Compound, Symmetry, expt., Functional, Mean free-carrier plasma frequency ωpl [eV]
C4 Ta1 Zr3, Pm-3m, -, "r²SCAN, from the Fermi surface", 5.03
Bi2 Pd3 Te2, C2/m, -, "r²SCAN+rVV10, from the Fermi surface", 3.39
Bi3 S2 Te2, C2/m, -, "r²SCAN+rVV10, from the Fermi surface", 2.96
Ba1 K1 O6 Ta2, P4/mmm, -, "r²SCAN, from the Fermi surface", 3.80
Hf2 Pt1, I4/mmm, -, "r²SCAN, from the Fermi surface", 5.32
kravtsovite (PdAg2S), -, -, "r²SCAN, from the Fermi surface", 2.15
N4 Sc1 Ti4, I4/m, -, "r²SCAN, from the Fermi surface", 3.73
rock-salt HfN, Fm-3m, "HfN (Fm-3m): plasma energy = 7.3 eV (film, 295 K, Drude-Lorentz fit to published optical spectra)", "r²SCAN, from the Fermi surface", 9.35
Ag2 Al1 Zn1, Pmm2, -, "r²SCAN, from the Fermi surface", 7.72
In1 Pb4 Te5, I4/mmm, -, "r²SCAN, from the Fermi surface", 2.10
Ge1 Sb1 Zr1, P4/nmm, -, "r²SCAN+D4, from the Fermi surface", 4.48
Ga1 Ho1 Pd1, Pnma, -, "r²SCAN, from the Fermi surface", 3.99